Simulation summary

MoIrCo (P2$_1$/m, #11) was studied in r²SCAN+rVV10, where its volume per atom equals 13.1 Å³ per atom. GaIn2N3 (Imm2) was studied in B3LYP, where its theoretical energy gap equals 1.40 eV. TiMo4 (C2/m) was studied in SevenNet-l3i5 (machine-learned potential), where its volume per atom equals 15.9 Å³ per atom. Within CAM-B3LYP, AgZnCdTlS$_4$ (Aem2, #39) (remark: doubtful: it includes the strain energy of another functional's geometry) is found to have an energy relative to the ordered I$\bar{4}$ structure of 4.351 meV per atom. Ca3NbN3 (Cmcm) was studied in DFT-PBEsol, where its bulk modulus B equals 86 GPa. Within PET-OMat-S (machine-learned potential), CaCuFeGe2 (I-4m2) (remark: not the ground state) is found to have a frequency of the lowest Γ-point optical mode (negative values denote imaginary frequencies) of 95.21 cm^-1. monoclinic benzene (C$_6$H$_6$) (pressurized to 3 GPa) was studied in HSE06+BSE, where its E$_b$ (lowest direct exciton) equals 1.551 eV and its refractive index at λ = 589 nm from the Bethe–Salpeter equation equals 1.980. BaF2 (P63/mmc) (at 4 GPa) was studied in WC, where its directionally averaged hole effective mass (harmonic mean) equals 2.150 mₑ and its median energy of optical transitions equals 12.56 eV. scheelite-type zirconium germanate was studied in DFT-HSE06, where its theoretical energy gap equals 5.85 eV. Within mBJ, RbCrTeO$_6$ (P312, #149) (pressurized to 10 GPa) is found to have a total magnetic moment per atom of 0.11 μB/atom. Within r²SCAN+D3(BJ), C$_6$H$_{22}$Br$_4$N$_2$Sn (P$\bar{1}$, #2) (pressurized to 3 GPa) is found to have a lattice parameter a of 6.353 Å, a unit-cell parameter b of 7.325 Å, a lattice parameter c of 7.802 Å, a density of 2.720 g/cm³, a mean nearest-neighbor separation of 1.238 Å and a minimum distance from N to its nearest neighbors of 1.031 Å. NiReS4 (Cmmm) was studied in PBEsol+DMFT, where its long-time d-shell moment in the paramagnet (maximum over sites) equals 0.134 Bohr magnetons, its maximum equal-time d-shell moment equals 1.117 Bohr magnetons and its quasiparticle mass renormalisation equals 1.088. Within vdW-DF2, beta-tellurium dioxide (pressurized to 8 GPa) is found to have a theoretical lowest direct band-gap energy E$_{dir}$ of 2.527 eV. As measured, TeO2 (Pbca) at ambient pressure has an optical gap of 3.7 eV (optical absorption). Within DFT (LDA), ZrCo5 (P6/mmm) is found to have a theoretical energy gap of 0.00 eV. MgCo$_2$Si (Fm$\bar{3}$m, #225) was studied in DFT-r2SCAN, where its formation enthalpy equals -0.21 eV per atom. Within GAM, AgInGeSe$_4$ (I$\bar{4}$, #82) is found to have an effective mass of electrons of 0.15 mₑ. RbTe (P$\bar{6}$2m, #189) (pressurized to 1 GPa) was studied in LC-ωPBE, where its theoretical lowest direct band-gap energy E$_{dir}$ equals 6.686 eV. RbCuMnTe$_2$ (I$\bar{4}$m2, #119) (ε = +2.4% along [001], all other strain components zero) was studied in MACE-MPA-0 (machine-learned potential), where its strain energy E$_s$ equals 1.725 meV per atom and its uniaxial stress (tension positive) equals 0.776 GPa. Within HSEsol, Co$_2$As (dicobalt arsenide) (I4/mmm, #139) (remark: doubtful) is found to have a density of states within about 0.4 eV of the Fermi energy of 0.310 states/eV per atom. Within r²SCAN+D3(BJ), ordered Bi$_2$S$_{1.5}$Te$_{1.5}$ (Cm, #8) (ε$_{biax}$ = +3% in the (0001) plane, all other strains zero) is found to have a directionally averaged hole effective mass (harmonic mean) of 0.882 mₑ, a strain energy E$_s$ of 16.67 meV per atom and a ⟨σ$_∥$⟩ (tension positive) of 2.801 GPa. SnMg$_2$F$_6$ (P$\bar{6}$2m, #189) (uniaxial [0001] strain of +1%) was studied in DFT (LDA), where its volume per atom equals 12.9 Å³ per atom. Within DFT-PBEsol, Li$_4$UO$_5$ (I4/m, #87) (+1.5% (001) biaxial strain) (remark: without LO-TO splitting) is found to have a highest-frequency Γ mode without LO–TO splitting of 695 cm^-1. Within MACE-MPA-0 (machine-learned potential), Cd$_2$SnGeP$_3$As (Cm, #8) is found to have a volume per atom of 25.4 Å³ per atom. Ag₂IrCl₆ (silver iridium chloride) (R3̄, no. 148) was studied in rVV10, where its bulk modulus B equals 27 GPa.